First-principles data

We ran SevenNet-0 (machine-learned potential) on B4Fe2Zr (Immm, No. 71) and found that its volume per atom is 9.2 Å^3/atom.
Experimentally, unstrained CoO6Sr2W (P21/c) has a volume of 12.39 Å³/atom (diffraction). We ran PBEsol on CoO6Sr2W (Fm-3m, No. 225) (+1.6% biaxial strain parallel to (001)) and found that its volume per atom is 12.4 Å^3/atom.
When AuCoCu3In (P3m1, No. 156) is calculated with HSEsol, the volume per atom is 14.0 Å^3/atom.
We ran r2SCAN+rVV10 on CrNi2Se4 (P-42m, No. 111) and found that its volume per atom is 21.1 Å^3/atom.
We ran r2SCAN+D3(BJ) on C6H6In2Br2Se4 (P-1, No. 2) (at 1 GPa) and found that its volume per atom is 17.0 Å^3/atom.
When BiPd2Te (P-6m2, No. 187) (-1.2% [1-100] uniaxial strain) is calculated with PBEsol, the volume per atom is 21.5 Å^3/atom.
We ran r²SCAN on AlBeIrZr (P-43m, No. 215) and found that its volume per atom is 15.1 Å^3/atom.
When C4H8Cl2N8Zn (P21/c) at ambient pressure is measured, the volume is 12.12 Å³/atom (293 K, diffraction). We ran PET-OMat-S+D3(BJ) (machine-learned potential) on C4H8Cl2N8Zn (P21/c, No. 14) (at 1.5 GPa) and found that its volume per atom is 10.7 Å^3/atom.
We ran HSE06 on ordered KTa0.5Nb0.5O3 (R3m, No. 160) and found that its volume per atom is 12.8 Å^3/atom.
When Cd2S4Se3Zn5 (R3m, No. 160) is calculated with Stillinger-Weber (force field), the volume per atom is 22.4 Å^3/atom.
Experiment gives BrFPb (P4/nmm) a volume of 22.10 Å³/atom (diffraction). When BrFPb (Cmcm, No. 63) (initially P21/m) is calculated with r2SCAN+rVV10, the volume per atom is 26.5 Å^3/atom.
When La2O2Sb2TiZn (P-4m2, No. 115) is calculated with vdW-DF-cx, the volume per atom is 21.0 Å^3/atom.
We ran PET-OMAD-S (machine-learned potential) on Mo3Ir (Pm-3n) and found that its volume per atom is 15.1 Å^3/atom.
We ran PET-MAD-S 1.6+D3(BJ) (machine-learned potential) on ordered Hg0.5Zn0.5S0.5Se0.5 (R3m, No. 160) and found that its volume per atom is 23.9 Å^3/atom.
We ran HSE06+D3(BJ) on SSnTaTe3 (P3m1, No. 156) and found that its volume per atom is 25.4 Å^3/atom.
When CuLi7 (Cmmm, No. 65) is calculated with PBEsol, the volume per atom is 17.6 Å^3/atom.
We ran PET-OMAD-S (machine-learned potential) on Ge2Sc (Cmcm, No. 63) (-0.8% biaxial strain parallel to (001)) and found that its volume per atom is 17.6 Å^3/atom.
We ran r2SCAN+rVV10 on ordered Sn0.5Ge0.5Se0.25Te0.75 (Pm, No. 6) (-0.8% [010] uniaxial strain) and found that its volume per atom is 29.1 Å^3/atom.
Experiment gives Ag2O (Pn-3m) a volume of 17.98 Å³/atom (diffraction). When Ag2O (Imma, No. 74) is calculated with GAM (remark: doubtful: it relaxed to a cell whose proportions differ from the given one's by over 8%), the volume per atom is 19.8 Å^3/atom.
We ran PBEsol on Cu2SnTe3 (Imm2, No. 44) (+1.5% biaxial strain parallel to (010)) and found that its volume per atom is 28.5 Å^3/atom.
When B2 AlIr (at 8 GPa) is calculated with revTPSS, the volume per atom is 13.0 Å^3/atom.
We ran SevenNet-l3i5 (machine-learned potential) on GaSb2Se (C2/m, No. 12) (initially P-1) (remark: doubtful: it relaxed to a cell whose proportions differ from the given one's by over 8%) and found that its volume per atom is 33.5 Å^3/atom.
We ran WC on AgF3Li2 (P-3m1, No. 164) and found that its volume per atom is 10.1 Å^3/atom.
When In2AlSe4 (I-4) (+1.5% biaxial strain in the (001) plane) is calculated with PBEsol, the volume per atom is 28.3 Å^3/atom.